DFT results

r2SCAN meta-GGA predicts that the (101) surface of monoclinic Sc5CO5 (C2/m) has a surface energy σ of 1.22 J/m2.
r2SCAN meta-GGA predicts that the (112) surface of tetragonal BeGeN2 (I-42d) (remark: may be polar) has a surface energy σ of 3.16 J/m2.
r2SCAN+U gives triclinic RbCu5V3O13 (rubidium copper vanadium oxide) (P-1) (temperature: 300) (remark: without scattering by spins) a largest eigenvalue of κ_lat (r2SCAN+U, phonon BTE, T = 300 K) of 2.14 W/(m K), a r2SCAN+U BTE mean phonon thermal conductivity at 300 K neglecting phonon-isotope scattering of 1.79 W/(m K), a lattice thermal conductivity along the a axis at 300 K from the Boltzmann transport equation with r2SCAN+U of 2.13 W/(m K), a b-axis κ_L at 300 K from the phonon BTE with r2SCAN+U of 1.96 W/(m K) and a κ_L along c at 300 K (r2SCAN+U, phonon BTE) of 1.27 W/(m K).
r2SCAN's bands fitted to HSE06's (with spin-orbit coupling) gives monoclinic BaSn2S3 (barium tin sulfide) (P21/m) a band gap used in the calculation (HSE06 with spin-orbit coupling) of 1.83 eV.
r2SCAN meta-GGA gives the (104) surface of Gd2Cu2As3O (P4/nmm) a surface energy σ of 0.84 J/m2.
r2SCAN meta-GGA predicts that Sc2SbS (Pnma) has an enthalpy of formation of -1.63 eV atom⁻¹.
r2SCAN meta-GGA gives orthorhombic Y2AlTe (yttrium aluminum telluride) (Cmcm) a shear modulus of elasticity of 40 GPa and an elastic modulus of 99 GPa.
r2SCAN meta-GGA gives rhombohedral In2Ta3S6 (indium tantalum sulfide) (R32) a second-largest principal plasma energy ħω_p as a fraction of the largest of 1, an integrated solar absorptance A_sol of an optically flat surface of 66 %, a visible light transmission (VLT) at 200 nm film thickness of 1 %, a plasmonic figure of merit −ε′/ε″ at 555 nm of 0.00, a R at 555 nm of 29 % and a polarization contrast in reflectance at 555 nm of 6 points.
r2SCAN+U predicts that spinel Cu2GeO4 (I41/amd) has a site magnetic moment (max.) of 0.71 μB, a volume magnetization μ_0M of 0.00 T and a magnetic energy difference ΔE = E_other − E_FM (lowest-energy other order) of -13 meV per magnetic atom. When Cu2GeO4 (I41/amd) is measured, the ordered moment is 0.89 μB (for Cu, roughly, at 2 K, by neutron diffraction, on a powder).
DD-RSH-CAM with spin-orbit coupling predicts that tetragonal AgMg2AlTe4 (silver magnesium aluminum telluride) (I-4) has a calculated E_g^dir − E_g (DD-RSH-CAM) of 0.00 eV.
r2SCAN meta-GGA gives the (0001) surface of trigonal PbCu2SiS4 (P3221) a surface energy σ of 0.35 J/m2.
Boltzmann equation in r2SCAN, with O's mass set to 86 predicts that GaGeO3 (P-31m) (temperature: 300, mass of: O, mass: 86.0) has a Tr(κ_ph)/3 at T = 300 K from the phonon Boltzmann equation at the r2SCAN level, with one atomic species assigned a different mass of 15.10 W/(m K), a lattice thermal conductivity along the most conductive direction at 300 K (BTE, r2SCAN, atomic mass of one element changed) of 17.09 W/(m K), a lowest directional κ_L at 300 K (r2SCAN, phonon BTE, mass of one element altered) of 11.11 W/(m K), a r2SCAN-BTE phonon thermal conductivity anisotropy factor (highest/lowest direction) at 300 K after changing the atomic mass of one element of 1.54, a mean phonon thermal conductivity of the isotopically pure crystal at 300 K from the Boltzmann transport equation in r2SCAN, with the mass of one element altered of 15.23 W/(m K) and an average phonon linewidth-to-frequency ratio at 300 K from the r2SCAN Boltzmann transport equation with the mass of one element modified of 0.96 %.
r2SCAN+rVV10 predicts that wurtzite-derived Zn3MoN4 has a bulk modulus B of 165 GPa.
r2SCAN meta-GGA predicts that Y6Ga2Al (Immm) has a bulk modulus B of 56 GPa.
r2SCAN meta-GGA gives the (101) surface of CaPdGa (Pnma) a work function φ of 2.76 eV.
DD-r2SCANH with spin-orbit coupling predicts that monoclinic CsCuAu2S2 (cesium copper gold sulfide) (C2/m) has a calculated band gap E_g of 2.40 eV.